{"compound": "Sn2SbVO6", "space_group": "Pmm2", "system": "on the lattice of Sn2SbNbO6", "method": "HSE06", "highest spin magnetic moment among all atomic sites [μ_B]": 0.687}
{"compound": "NaMnAs", "space_group": "P4/nmm", "system": "-2.4% biaxial strain in the (110) plane", "method": "PBE", "highest spin magnetic moment among all atomic sites [μ_B]": 3.216, "experiment": "unstrained NaMnAs (P4/nmm): ordered moment 4.01 μB (powder, for Mn, 14 K, neutron diffraction)"}
{"compound": "CrOCl", "system": "2D form, strained +2.4% along both in-plane axes", "method": "PBEsol", "highest spin magnetic moment among all atomic sites [μ_B]": 2.439, "elastic strain energy [meV atom⁻¹]": 12.63, "average in-plane stress σ2D (+ tensile, − compressive) [N/m]": 4.003}
{"compound": "Cs2Rb2Co2O5", "space_group": "C2/c", "method": "r2SCAN", "highest spin magnetic moment among all atomic sites [μ_B]": 2.810}
{"compound": "V3Mn3O8", "space_group": "R-3m, #166", "method": "PBE+U", "highest spin magnetic moment among all atomic sites [μ_B]": 4.570}
{"compound": "CrPtTe4", "space_group": "P2/m, #10", "system": "at 8 GPa", "method": "HSE06", "highest spin magnetic moment among all atomic sites [μ_B]": 3.140}
{"compound": "LiFeCO4", "space_group": "Pnma, #62", "method": "r2SCAN", "highest spin magnetic moment among all atomic sites [μ_B]": 4.110}
{"compound": "MnFeAlO4", "space_group": "Pnma, #62", "method": "r2SCAN", "highest spin magnetic moment among all atomic sites [μ_B]": 4.440}
{"compound": "Ba4FeNiO8", "space_group": "Pc", "system": "+2.25% biaxial strain in the (001) plane", "method": "PBE", "highest spin magnetic moment among all atomic sites [μ_B]": 2.587, "elastic strain energy [meV atom⁻¹]": 3.077, "mean in-plane normal stress in the tension-positive convention [GPa]": 1.657}
{"compound": "CrTaO4", "space_group": "Cmmm", "system": "-3% biaxial strain in the (001) plane", "method": "PBEsol+U", "highest spin magnetic moment among all atomic sites [μ_B]": 2.698}
{"compound": "Cs3Gd2Cl6Br3", "space_group": "R-3c, #167", "method": "PBE+U", "highest spin magnetic moment among all atomic sites [μ_B]": 6.860}
{"compound": "LiFePO4", "space_group": "I-4, #82", "system": "alternating spin-up and spin-down (110) planes", "method": "PBEsol", "highest spin magnetic moment among all atomic sites [μ_B]": 3.460, "relative energy vs. the run started from ferromagnetic order [meV per Fe atom]": -8.26, "experiment": "LiFePO4 (olivine, Pnma): ordered moment 3.8 μB (for Fe, neutron diffraction)"}
{"compound": "Na2H4NiSe2O10", "space_group": "P-1, #2", "method": "PBEsol", "highest spin magnetic moment among all atomic sites [μ_B]": 1.614}
{"compound": "CsVBr3", "space_group": "P63/mmc, #194", "method": "PBE", "highest spin magnetic moment among all atomic sites [μ_B]": 2.596, "experiment": "ordered moment 1.87 μB (CsNiCl3 type, for V, neutron diffraction)"}
{"compound": "LaSc2FeO6", "space_group": "R3, #146", "method": "r2SCAN", "highest spin magnetic moment among all atomic sites [μ_B]": 4.096}
{"compound": "CrAl3O6", "space_group": "R3, #146", "method": "PBE", "highest spin magnetic moment among all atomic sites [μ_B]": 2.684}
{"compound": "CaFe2O4", "space_group": "I41/amd, #141", "method": "PBEsol", "highest spin magnetic moment among all atomic sites [μ_B]": 3.560, "experiment": "CaFe2O4 (Pnma): ordered moment 4 μB (for Fe, 4.2 K)"}
{"compound": "HfV3O8", "space_group": "Pm, #6", "method": "SCAN", "highest spin magnetic moment among all atomic sites [μ_B]": 1.119}
{"compound": "VWN2Se2", "space_group": "P4/mmm, #123", "system": "+1.5% biaxial strain parallel to (001)", "method": "r²SCAN+rVV10", "highest spin magnetic moment among all atomic sites [μ_B]": 1.488}
{"compound": "VSnS4", "space_group": "P2/m", "method": "HSE06", "remark": "not the ground state", "highest spin magnetic moment among all atomic sites [μ_B]": 1.153}
{"compound": "WVS2Se2", "space_group": "P-6m2, #187", "method": "r²SCAN+rVV10", "highest spin magnetic moment among all atomic sites [μ_B]": 1.074}
{"compound": "ErVO3", "space_group": "Pm-3m", "method": "HSEsol", "remark": "doubtful", "highest spin magnetic moment among all atomic sites [μ_B]": 2.811, "experiment": "ErVO3 (Pnma): ordered moment 8.2 μB (single crystal, for Er, 1.6 K, single-crystal neutron diffraction)"}
{"compound": "MnNi2Sn3O9", "space_group": "C2/c, #15", "method": "r2SCAN", "highest spin magnetic moment among all atomic sites [μ_B]": 4.420}
{"compound": "Li6Mn5O12", "space_group": "C2, #5", "method": "r2SCAN", "highest spin magnetic moment among all atomic sites [μ_B]": 3.580}